Simulation summary

r2SCAN+SOC run on As2Ga3InSb2 (R3m, no. 160) finished: formation energy = -0.31 eV/atom
LDA run on AsBaO6SrY (F-43m, no. 216) finished: volume = 12.9 Å^3/atom
PET-OMat-S (machine-learned potential) run on Al5GaP6 (P-4m2, no. 115), at 2 GPa finished: volume = 20.4 Å^3/atom
PET-MAD-S 1.6+D3(BJ) (machine-learned potential) run on AuAlTe2 (I-42d) finished: volume = 29.5 Å^3/atom
HISS run on scandium niobate (I4_1/a, no. 88), on the lattice of LuNbO4 finished: theoretical band gap = 5.78 eV; vs experiment: unstrained ScNbO4 (monoclinic wolframite-type, P2/c): band gap 4.8 eV (powder, UV-vis diffuse reflectance)
SevenNet-l3i5 (machine-learned potential) run on Al7As3P4 (R3, no. 146) finished: volume = 21.8 Å^3/atom
PET-OMat-S (machine-learned potential) run on C2N3Nb5 (P-6m2, no. 187) finished: bulk modulus = 293 GPa
GGA-PBEsol run on CoNbSi2 (P4/nmm, no. 129) finished: density of states within about 0.2 eV of the Fermi energy = 0.518 states/eV per atom, modulus of rigidity (Hill average) = 125.5 GPa, Young's modulus E in the Hill approximation = 308.5 GPa, C11 = 333.1 GPa, C12 = 148.2 GPa, C13 = 120.7 GPa